Formula, Space group, Case, experiment, Theory, Largest on-site spin moment [μ_B]
Ba₃Fe₂TeO₉, "P6₃mc, hexagonal", -, -, PBE+U, 4.200
wolframite NiWO₄, -, +1.5% uniaxial strain along [001], "unstrained NiWO4 (P2/c): ordered moment 2.25 μB (single crystal, for Ni, single-crystal neutron diffraction)", HSEsol, 1.704
CaPb₂V₂O₇, "Cmc2₁, orthorhombic", -, -, PBE+U, 0.990
K₆TiVO₇, "Pc, monoclinic", -, -, PBE+U, 0.940